{"compound": "tetragonal Sn₃CuBa", "space_group": "I4mm", "method": "r2SCAN meta-GGA", "a-axis length [Å]": 4.944, "unit-cell edge length c [Å]": 11.02, "density ρ [g/cc]": 6.870, "avg. NN distance rNN [Å]": 2.862, "shortest bond length from Ba to its first coordination sphere [Å]": 3.633, "maximum distance from Ba to its first-shell neighbors [Å]": 3.865}
{"compound": "C54 titanium disilicide", "system": "+2% biaxial strain parallel to (010)", "method": "GGA-PBEsol", "density of states within about 0.2 eV of the Fermi energy [states/eV per atom]": 0.383, "Drude ħω_p (rms average over x, y and z) [eV]": 5.005, "orientation-averaged ρλ product [10⁻¹⁶ Ω m²]": 12.45, "strain energy [meV atom⁻¹]": 15.21, "average in-plane normal stress (+ tensile, − compressive) [GPa]": 8.364, "measured": "unstrained TiSi2 (Fddd): plasma energy = 4.2 eV (Drude fit to optical constants)"}
{"compound": "ScPt2Ni", "space_group": "P4/mmm", "method": "optPBE-vdW", "density of states within about 0.2 eV of the Fermi energy [states/eV per atom]": 0.791, "⟨vF⟩ [10⁵ m/s]": 2.990, "spin polarization near the Fermi level [%]": -34.94, "Hill shear modulus [GPa]": 82.27, "isotropic Young's modulus in the Voigt–Reuss–Hill (VRH) scheme [GPa]": 213.6, "elastic stiffness coefficient c11 [GPa]": 256.5}
{"compound": "tetragonal CdSc₂Si₂", "space_group": "P4/mbm", "method": "PET-OMAD-S (machine-learned potential)", "remark": "without LO-TO splitting", "highest Γ-point phonon frequency [cm⁻¹]": 446}
{"compound": "rhombohedral Re₄S₄Te₃Se", "space_group": "R3m", "system": "+0.5% biaxial strain parallel to (0001)", "method": "GGA-PBEsol", "atomic volume [Å3/atom]": 20.5}
{"compound": "trigonal AlGa₃N₃As", "space_group": "P3m1", "system": "+2.4% shear deformation between [11̄00] and [112̄0]", "method": "HISS+SOC", "density of states within about 0.2 eV of the Fermi energy [states/eV per atom]": 0.047, "strain energy [meV atom⁻¹]": 2.037, "shear stress τ [GPa]": 2.147}
{"compound": "trigonal Ba₃S₂Te", "space_group": "P3̄m1", "method": "PBEsol+D3(BJ)", "Debye temperature (elastic) [K]": 228.7}
{"compound": "B4PAsSb2", "space_group": "Pmm2", "method": "HISS", "calculated band gap Eg [eV]": 1.17}
{"compound": "hexagonal ZnCaSi", "space_group": "P6₃/mmc", "method": "MACE-MPA-0 (machine-learned potential)", "E_f [eV per atom]": -0.45}
{"compound": "Be2Si2PAs3", "space_group": "C2", "method": "PET-OMat-S (machine-learned potential)", "remark": "without LO-TO splitting", "highest Γ-point phonon frequency [cm⁻¹]": 567}
{"compound": "hexagonal CuGdO₂", "space_group": "P6₃/mmc", "system": "-1% biaxial strain parallel to (0001)", "method": "r2SCAN meta-GGA", "calculated band gap Eg [eV]": 2.81}
{"compound": "tetragonal Pt₂TiScCa", "space_group": "I4̄m2", "method": "r2SCAN+SOC", "density of states within about 0.2 eV of the Fermi energy [states/eV per atom]": 0.807}